DFT results

| Formula | Symmetry | Theory | Remark | Result | expt. |
|---|---|---|---|---|---|
| orthorhombic Gd₃B₂N₄ | Immm | r2SCAN | - | maximum local magnetic moment 6.96 μ_B; spontaneous magnetization 0.00 T; unsigned degree of spin polarisation at E_F 0.0 %; energy gain of the FM state over the most stable alternative spin configuration -9 meV per magnetic atom | - |
| triclinic NaSbSe₂ | P-1 | r2SCAN | - | ΔH_f -0.7 eV atom⁻¹ | - |
| hexagonal Li2O2 | P63/mmc | PBE | - | B_0 72 GPa | bulk modulus 94.77 GPa (powder, synchrotron XRD in a diamond anvil cell to 57 GPa) |
| trigonal BaFe₂Si₂O₈ | P31m | r2SCAN+U | - | ΔH_f -2.6 eV atom⁻¹ | - |
| trigonal Sc₂AlSiB₂C₂ | P3m1 | r2SCAN | - | B_0 176 GPa | - |
| orthorhombic SnBrF | Cmce | r2SCAN+rVV10 | - | average volume per atom 23 Å³ per atom | - |
| triclinic B₅Se₉Cl₃ | P1 | r2SCAN+rVV10 | - | crystal density 3.41 g cm⁻³; atomization energy per atom 3.87 eV atom⁻¹ | - |
| tetragonal magnesium hexafluorosilicate | I4/m | r2SCAN0 | - | calculated E_g 11.6 eV | - |
| monoclinic AgCuGeTe₃ | Cc | r2SCAN+rVV10 | - | net spin moment 0.0 Bohr magnetons per atom | - |
| hexagonal PbThF₆ | P-6 | r2SCAN+rVV10 | - | crystal density 6.96 g cm⁻³; energy above the convex hull of competing phases 12 meV atom⁻¹; atomization energy per atom 5.60 eV atom⁻¹ | - |
| SrMgGeSe4 | Ama2 | PBE | - | calculated E_g 1.7 eV | - |
| orthorhombic magnesium tin nitride | Pmn2₁ | r2SCANh | - | ΔH_f -0.4 eV atom⁻¹ | - |
| monoclinic Ra₂NdBiO₆ | C2/m | r2SCAN | - | average volume per atom 17 Å³ per atom | - |
| orthorhombic CsGaH₄ | Pnma | PBEsol | - | QTAIM atomic charge q(H) -0.43 e | - |
| cubic MgRh₂Cu | Fm-3m | PBE | - | calculated E_g 0.0 eV | - |
| rhombohedral promethium oxide | R-3c | HSE06 | 4f levels left out | calculated min. direct gap 5.79 eV | - |
| monoclinic niobium oxide diiodide | C2 | HSE06+D3 | - | average volume per atom 26 Å³ per atom | - |
| Fr2HfCl6 | I4/mmm | HSEsol | - | net spin moment 0.0 Bohr magnetons per atom | - |
| cubic Ra₂MgMoO₆ | Fm-3m | r2SCAN+rVV10 | - | net spin moment 0.0 Bohr magnetons per atom | - |
| monoclinic RbBaBO₃ | C2/m | r2SCAN | - | calculated min. direct gap 3.88 eV | - |
| W2MoTe6 | Cm | r2SCAN+rVV10 | - | ΔH_f -0.1 eV atom⁻¹ | - |
| CuNiMn6O12 | P1 | r2SCAN | - | average volume per atom 10 Å³ per atom | - |
| tetragonal Ba₂ScRuO₆ | P4/mmm | r2SCAN | - | ΔH_f -2.7 eV atom⁻¹ | - |
| triclinic LiAgB₂O₄ | P1 | r2SCAN+rVV10 | - | Debye sound velocity 2.44 km/s; highest acoustic velocity v_max over all propagation directions 8.02 km/s; lowest elastic wave velocity along any direction 1.16 km/s; acoustic impedance Z (polycrystal) 20.6 MRayl; κ_min (Cahill, 300 K) 1.08 W/(m K) | - |